First-principles data

- CrAu7 in P4/mmm: HLE17 density of states within about 0.2 eV of the Fermi level 0.269 states/eV per atom, spin polarisation near the Fermi level 1.53 %, largest spin moment on one atom 4.240 μB
- Mg3Cu4Sn in I4/mmm: GGA-PBEsol formation energy -0.1 eV per atom
- cubic Ba6 O8 Zr1 in #225: G0W0+BSE refractive index at 589 nm with excitons 1.954
- B2NP in Pmma: HSEsol calculated band gap 0.6 eV
- monoclinic Co5 Pd2 in #12: GGA-PBEsol formation energy 0.1 eV per atom
- Hf4Pd5In in P4/mmm: r2SCAN+SOC volume 18 Å³ per atom
- cubic I6 Mn1 Rb2 in #225: r²SCAN net magnetic moment 0.3 μB per atom
- tetragonal Co4 Ge2 La1 Sc3 Si2 in #107, -3% (001) biaxial strain: r2SCAN+SOC (remark: doubtful: the gap is so narrow that the bands may be crossed or inverted) calculated band gap 0.1 eV
- hexagonal In1 Ni1 Y1 in #189, +1% (101̄0) biaxial strain: r²SCAN volume 20 Å³ per atom
- orthorhombic Ir7 Nb5 in #25, P = 12 GPa: r²SCAN longest distance from Ir to its first shell of neighbours 2.871 Å, change in volume -3.802 %
- rhombohedral Cd1 Pb6 S1 Te6 in #160, -0.5% (0001) biaxial strain: PET-MAD-S 1.6 (machine-learned potential) energy relative to the unstrained cell 0.271 meV/atom, mean in-plane stress, positive in tension -0.281 GPa
- KHSe in P21/m, on the lattice of RbHSe: GGA-PBEsol elastic Debye temperature 130.2 K
- orthorhombic Co2 Cu3 Ni2 Pt1 in #69: EAM (force field) bulk modulus 177 GPa
- monoclinic Ag3 Rb1 S2 in #12: r²SCAN hole mass (harmonic mean over directions) 0.786 m_e
- trigonal ordered Cd₀.₁₂₅Hg₀.₈₇₅S₀.₇₅Se₀.₂₅ in #156: AK13 hole mass (harmonic mean over directions) 0.219 m_e
- C6H6 in Pbca: HSE06+D3(BJ) mean electron effective mass 1.63 electron masses
- Np2S5 in P42/nmc: HISS (remark: doubtful: the k-mesh, or the interpolation on it, may be too coarse) net magnetic moment 0.8 μB per atom
- SrPd5Ge2 in Immm: PET-OMat-S (machine-learned potential) formation energy -0.6 eV per atom
- tetragonal Al2 Ga2 N7 Sc3 in #107: r²SCAN calculated smallest direct gap 0.754 eV
- tetragonal Co1 Ni1 Ru4 Ta2 in #123, ε_[001] = -2%, uniaxial: HSE calculated band gap 0.0 eV
- monoclinic La1 Lu2 Ni4 Zn2 in #12: MS1 density of states within about 0.2 eV of the Fermi level 0.613 states/eV per atom
- wurtzite indium(III) antimonide in #186, ε_[0001] = +2.4%, uniaxial: HSE12s (remark: doubtful: the k-mesh, or the interpolation on it, may be too coarse) volume 35 Å³ per atom [observed: unstrained InSb (F-43m): volume = 34.12 Å³/atom (diffraction)]
- tetragonal Be1 Pb3 S4 in #121: r²SCAN calculated band gap 0.5 eV
- monoclinic ordered Cs₀.₇₅Na₀.₂₅O₂ in #12: r²SCAN bulk modulus 25 GPa